First-principles data

1. DySm2Cs3Se6 (space group #12): r²SCAN+rVV10 shifted to the HSE06 gap refractive index at long wavelengths 2.29, electronic permittivity 5.24, refractive index at 589 nm 2.44, birefringence at long wavelengths 0.081, birefringence at 589 nm 0.115, Abbe number 10
2. WCoLaNaO6 (space group #4): r²SCAN+U shifted to the HSE06 gap refractive index at long wavelengths 2.15, electronic permittivity 4.61, refractive index at 589 nm 2.22, birefringence at long wavelengths 0.054, birefringence at 589 nm 0.063, Abbe number 22
3. Ba2CoTiO6 (space group C2/m): r²SCAN+U shifted to the HSE06 gap refractive index at long wavelengths 2.34, electronic permittivity 5.49, refractive index at 589 nm 2.82, birefringence at long wavelengths 0.187, birefringence at 589 nm 0.816, onset of direct absorption at 1 per μm 2.08 eV
4. ethanenitrile (C2H3N) (space group #14): r²SCAN+rVV10 shifted to the HSE06 gap refractive index at long wavelengths 1.59, electronic permittivity 2.51, refractive index at 589 nm 1.60, birefringence at long wavelengths 0.210, birefringence at 589 nm 0.221, Abbe number 56 [measured: C2H3N (P21/c): refractive index 1.459 (film, at 670 nm, 140 K, two-laser interferometry)]
5. ZrHf2Ba3O9 (space group #164): r²SCAN shifted to the HSE06 gap refractive index at long wavelengths 2.02, electronic permittivity 4.08, refractive index at 589 nm 2.06, birefringence at long wavelengths 0.000, birefringence at 589 nm 0.000, Abbe number 40
6. TcBaLi2Cl8 (space group #2): r²SCAN+rVV10 shifted to the HSE06 gap refractive index at long wavelengths 1.88, electronic permittivity 3.52, refractive index at 589 nm 1.95, birefringence at long wavelengths 0.070, birefringence at 589 nm 0.094, Abbe number 15
7. NaAg2SeCl8 (space group P2/m): r²SCAN+rVV10 shifted to the HSE06 gap refractive index at long wavelengths 3.47, electronic permittivity 12.0, refractive index at 589 nm 2.14, birefringence at long wavelengths 2.287, birefringence at 589 nm 0.648, onset of direct absorption at 1 per μm 0.49 eV
8. Rb2Ga2O9P2 (space group #2): r²SCAN shifted to the HSE06 gap refractive index at long wavelengths 1.57, electronic permittivity 2.46, refractive index at 589 nm 1.58, birefringence at long wavelengths 0.020, birefringence at 589 nm 0.021, Abbe number 69
9. YbFeP2O8 (space group #12): r²SCAN+U shifted to the HSE06 gap refractive index at long wavelengths 1.73, electronic permittivity 3.00, refractive index at 589 nm 1.76, birefringence at long wavelengths 0.078, birefringence at 589 nm 0.089, Abbe number 36
10. lanthanum pentaborate (LaB5O9) (space group #14): r²SCAN shifted to the HSE06 gap refractive index at long wavelengths 1.66, electronic permittivity 2.77, refractive index at 589 nm 1.68, birefringence at long wavelengths 0.021, birefringence at 589 nm 0.022, Abbe number 85
11. PaLiI6 (space group #5): r²SCAN+rVV10 shifted to the HSE06 gap refractive index at long wavelengths 2.19, electronic permittivity 4.78, refractive index at 589 nm 2.38, birefringence at long wavelengths 0.025, birefringence at 589 nm 0.041, onset of direct absorption at 1 per μm 2.69 eV
12. FrF2 (space group #139): r²SCAN shifted to the HSE06 gap refractive index at long wavelengths 1.61, electronic permittivity 2.61, refractive index at 589 nm 1.65, birefringence at long wavelengths 0.396, birefringence at 589 nm 0.477, onset of direct absorption at 1 per μm 4.24 eV
13. Mn2LiKF6 (space group #146): r²SCAN+U shifted to the HSE06 gap refractive index at long wavelengths 1.46, electronic permittivity 2.15, refractive index at 589 nm 1.47, birefringence at long wavelengths 0.002, birefringence at 589 nm 0.002, Abbe number 73
14. NpY2Cs3S6 (space group #12): r²SCAN+rVV10 shifted to the HSE06 gap refractive index at long wavelengths 2.22, electronic permittivity 4.92, refractive index at 589 nm 2.44, birefringence at long wavelengths 0.148, birefringence at 589 nm 0.320, onset of direct absorption at 1 per μm 1.93 eV
15. bismuth tetrathiophosphate (BiPS4) (space group #14): r²SCAN shifted to the HSE06 gap+SOC refractive index at long wavelengths 2.75, electronic permittivity 7.55, refractive index at 589 nm 3.15, birefringence at long wavelengths 0.288, birefringence at 589 nm 0.417, onset of direct absorption at 1 per μm 2.42 eV
16. ThLiKSe3 (space group #63): r²SCAN+rVV10 shifted to the HSE06 gap refractive index at long wavelengths 2.31, electronic permittivity 5.33, refractive index at 589 nm 2.46, birefringence at long wavelengths 0.184, birefringence at 589 nm 0.236, Abbe number 11